{"compound": "Li2O", "space_group": "Fm-3m", "system": "Bi substituting for Li, 1 in 32", "method": "DFT-PBEsol", "remark": "doubtful", "theoretical largest spacing between adjacent energy levels near the Fermi level [eV]": 1.676, "experiment": "undoped Li2O (Fm-3m): band gap = 8.0 eV"}
{"compound": "IrCuAl2", "space_group": "Fm-3m", "system": "Pb on the Al site (PbAl), 1-in-16 replacement", "method": "optB88-vdW", "density of states within about 0.4 eV of the Fermi energy [states/eV per atom]": 0.377}
{"compound": "Fe3Co2Ga", "space_group": "C2/m", "method": "DFT-HSE06", "average volume per atom [Å3/atom]": 12}
{"compound": "Cd4ZnSeTe4", "space_group": "R3m", "method": "DFT-PBEsol", "frequency of the lowest Γ-point optical mode (negative values denote imaginary frequencies) [cm-1]": 22.12}